DFT results

crystal, symmetry, system, theory, remark, theoretical E_g [eV], lab value
V3CoP4, Pm, -, HISS, -, 0.00, -
Gd2CuO4 (gadolinium cuprate), I4/mmm, -, PBEsol+DMFT, 4f levels left out, 0.00, optical gap = 1.36 eV
SnHgPb2TeSe3, Pm, at 1.5 GPa, DFT-HSE06, -, 0.00, -
BiLu2O2, I4/mmm, -, HSEsol, -, 0.00, "band gap = 0 eV (ThCr2Si2 type, a metal, no gap)"
SnTe2 (tin ditelluride), P63mc, -3% biaxial strain in the (0001) plane, DFT-HSE06, -, 0.00, -
ScCaSb2, I4/mmm, +3.6% biaxial strain in the (001) plane, DFT-r2SCAN, -, 0.00, -
NiCuCo10, Cm, -, MS-B86bl, -, 0.00, -
In3AlAs2Sb2, P-4m2, -, evGW0@r²SCAN, -, 0.62, -
ordered Zr0.2Ti0.8Se2, P-3m1, -, r²SCAN+D3(BJ), -, 0.00, -
C6H4ClN3, P-1, -, HSE06+D3(BJ), -, 3.65, -
SnNBr, R-3m, -, r²SCAN+rVV10, -, 1.21, -
H4Hg2N2BrCl, Pmm2, -, DD-r²SCANH, -, 4.44, -
SnCd3Se3Te, Amm2, on the lattice of Pb3SnSe3Te, DFT-PBEsol, -, 0.00, -
Tl2S5 (thallium pentasulfide), C2/m, -, TPSSh, -, 0.83, Tl2S5 (phase not stated): band gap = 1.5 eV
GaInCdGeN4, I-4, "-3% uniaxial strain along [100], other dimensions held", DFT-HSE06, -, 1.97, -
Na2Ta2Se3S, P3m1, +1% biaxial strain in the (0001) plane, DFT-HSE06, -, 0.92, -
NiPt2Fe, Pmmm, -, HISS, -, 0.00, -
NaCl-type mercuric oxide, -, -, HSE12s, -, 0.00, HgO (Pnma): band gap = 2.2 eV (at an unstated temperature)
SeS, P1, -, HSEsol, -, 2.55, -
Mg2CaS3, C2/m, -, DFT-HSE06, -, 4.17, -
H8Zn3P2O12, P21/c, -, DFT-HSE06, -, 5.97, -
HBr3, P21/m, -, rev-vdW-DF2, -, 0.80, -
RuTa7, Im-3m, -, DFT-HSE06, -, 0.00, -
β-vanadium pentoxide, -, -, LDA (VWN), -, 1.38, "V2O5 (orthorhombic, Pmmn): optical gap = 2.2 eV (single crystal, optical absorption edge)"
PbMg2S3, P3m1, -, DD-PBE0, -, 2.53, -
Sr2UNiO6, Fm-3m, -, DFT-HSE06, -, 3.19, -
PbPdI6, R-3m, +1.5% biaxial strain in the (0001) plane, LAK, -, 0.00, -
SnCrRbSe4, P1, -, PBE0, -, 1.40, -
SnTeSe4, C2/m, -, HSE03, -, 0.54, -
Hf5Cd4Al, P4/mmm, +1.5% biaxial strain in the (001) plane, HISS, -, 0.00, -
PdHfSi, Pnma, +3% biaxial strain in the (001) plane, WC, -, 0.00, -
ZrW3S7Te, P3m1, at 4 GPa, DFT (LDA), -, 0.00, -